| crystal | symmetry | system | functional | remark | result | measured |
|---|---|---|---|---|---|---|
| In5GaN2As4 | Cm | - | PBEsol | - | heat of formation 0.05 eV/atom | - |
| Rb2VI5Br | I4mm | - | PBEsol+DMFT | - | calculated band gap 0.00 eV | - |
| Zr3NbMn4 | Pmmm | - | PBEsol | - | heat of formation -0.09 eV/atom | - |
| Mn14FeGa | Amm2 | - | r2SCAN | doubtful | density of states N(E) averaged over approximately E_F ± 0.4 eV 0.699 states/eV per atom; spin polarisation of the electronic states near the Fermi level -42.32 %; largest local spin magnetic moment μ_spin 4.050 μ_B | - |
| AuBi3O6 | P2/m | - | B3LYP | - | calculated band gap 2.70 eV | - |
| 4H-Ge | - | uniaxial [0001] strain of +1% | r2SCAN | - | V/N 23.0 Å3/atom | unstrained Ge (Fd-3m): volume = 22.64 Å³/atom (298 K, diffraction) |
| tetragonal zircon BiVO4 | I4_1/amd | (100) in-plane biaxial strain of +1.6%, no out-of-plane cell relaxation | HSE06 | - | nearest-neighbor distance averaged over all atoms 1.824 Å; shortest V–neighbor distance in the first coordination shell 1.707 Å; largest V–ligand distance in the first coordination shell 1.716 Å | - |
| MnAl2Ge | Cmcm | AFM stacking of FM (001) layers | PBEsol | - | V/N 14.4 Å3/atom | - |